Q: What does PBEsol give for GeO2 (P63/mmc) (remark: doubtful)?
A: The volume is 21.5 Å³/atom.
Measurements on GeO2 (P42/mnm) find a volume of 9.21 Å³/atom (diffraction).